Within r2SCAN+rVV10, Br4CsOPa in #12 is found to have a formation energy of -2.25 eV per atom.
BiFeO3 in R3m was studied in DFT (r2SCAN), where its Neel temperature equals 666 K, its mean field temperature equals 931 K, its Curie Weiss temperature equals -947 K, its magnon bandwidth equals 111 meV and its fastest magnon speed equals 40 km/s. Measurements on BiFeO3 (R3c) find a Néel temperature of 370 °C (G-type). Measurements on BiFeO3 (R3c) find a highest magnon energy of 72.5 meV (at 5 K, by inelastic neutron scattering, on co-aligned single crystals).
Within DFT (r2SCAN), Co4Fe2GaSi in #166 is found to have a formation energy of -0.35 eV per atom.
Sc5GeO5 in C2/m was studied in DFT (r2SCAN), where its reflectance (450 nm) equals 26 %, its reflectance (550 nm) equals 22 %, its reflectance (633 nm) equals 20 % and its reflectance (650 nm) equals 19 %.
La2Rh6P in Fm-3m was studied in DFT (r2SCAN), where its bulk modulus equals 158 GPa.
Within r2SCAN+rVV10, ordered Ba0.5Ca0.5LaSe2 in #10 (remark: metallic, and in good metals electrons carry most of the heat) is found to have a bulk over shear modulus of 1.83, a longitudinal sound speed of 4.34 km/s, a transverse sound speed of 2.44 km/s, a mean sound speed of 2.71 km/s, a Debye temperature of 262 K and a minimum lattice thermal conductivity of 0.54 W/(m K).
Within r2SCAN+rVV10, C12H14BrCuN2 in P-1 is found to have a nearest neighbours (H–C) of 1.08 Å, a nearest neighbours (N–C) of 1.34 Å, a nearest neighbours (C–C) of 1.38 Å, a nearest neighbours (N–Cu) of 1.92 Å and a nearest neighbours (Cu–Br) of 2.52 Å.
Li4Mg2HgGa in P-4m2 was studied in DFT (r2SCAN), where its unscreened plasma energy of free electrons equals 6.05 eV, its least unscreened plasma energy over polarisations equals 5.61 eV, its lowest plasmon equals 2.07 eV, its width of clear window above plasmon equals 0.00 eV, its plasmonic quality −ε1/ε2 at 633 nm equals 1.4 and its sunlight absorbed by an opaque piece equals 29 %.